PET-OMat-S (machine-learned potential) run on Mn5Sn3 (space group P63/mcm) finished: volume per atom = 17.2 Å³/atom
PET-OMAD-S (machine-learned potential) run on hexagonal InCuAl2O4 (space group P-6m2) finished: volume per atom = 10.9 Å³/atom
GFN1-xTB (tight binding) run on monoclinic ZrSi5N8 (space group Pm) finished: volume per atom = 12.0 Å³/atom
CHGNet 0.3.0 (machine-learned potential) run on 2H-SiC (space group P6_3mc), +1.5% biaxial strain in the (10-10) plane finished: volume per atom = 10.7 Å³/atom; vs experiment: unstrained SiC (P63mc): volume 10.34 Å³/atom (diffraction)